Calculated properties

YBO₃ (P2₁, monoclinic) | DFT-r2SCAN | volume per atom 10.5 Å^3/atom; vs observed: YBO3 (Cmcm): volume = 10.89 Å³/atom (diffraction)
AuSbF₂ (Cmcm, orthorhombic) | DFT-r2SCAN | volume per atom 20.7 Å^3/atom
CuAl₃O₆ (R32, rhombohedral) | DFT-r2SCAN | volume per atom 8.7 Å^3/atom
MgTa₂Mn (P4/nmm, tetragonal) | DFT-r2SCAN | volume per atom 17.3 Å^3/atom
Ti₃ON₃ (I-43m, cubic) | DFT-r2SCAN | volume per atom 10.7 Å^3/atom
Co₃RhSi₂ (R-3m, rhombohedral) | DFT-r2SCAN | volume per atom 11.8 Å^3/atom
trigonal V₆C₅ | DFT-r2SCAN | volume per atom 9.7 Å^3/atom; vs observed: volume = 9.79 Å³/atom (diffraction)
Cr₂SeS (P-6m2, hexagonal) | DFT-r2SCAN | volume per atom 17.3 Å^3/atom
CuNiFeKrS₄ (C2/m, monoclinic) | r²SCAN+rVV10 | volume per atom 19.9 Å^3/atom
Ta3AgSi (Cm) | DFT-r2SCAN | volume per atom 16.9 Å^3/atom
WMnB (Fmmm) | DFT-r2SCAN | volume per atom 11.4 Å^3/atom
Pd₂Ir₂S₅ (P1, triclinic) | r²SCAN+rVV10 | volume per atom 16.9 Å^3/atom